MnNi (P4/mmm, #123)
functional: r2SCAN
volume per atom: 12.4 Å^3/atom
experiment: volume = 11.89 Å³/atom (diffraction)

NaCl-type YbS
functional: vdW-DF-cx
volume per atom: 20.7 Å^3/atom
experiment: volume = 22.87 Å³/atom (diffraction)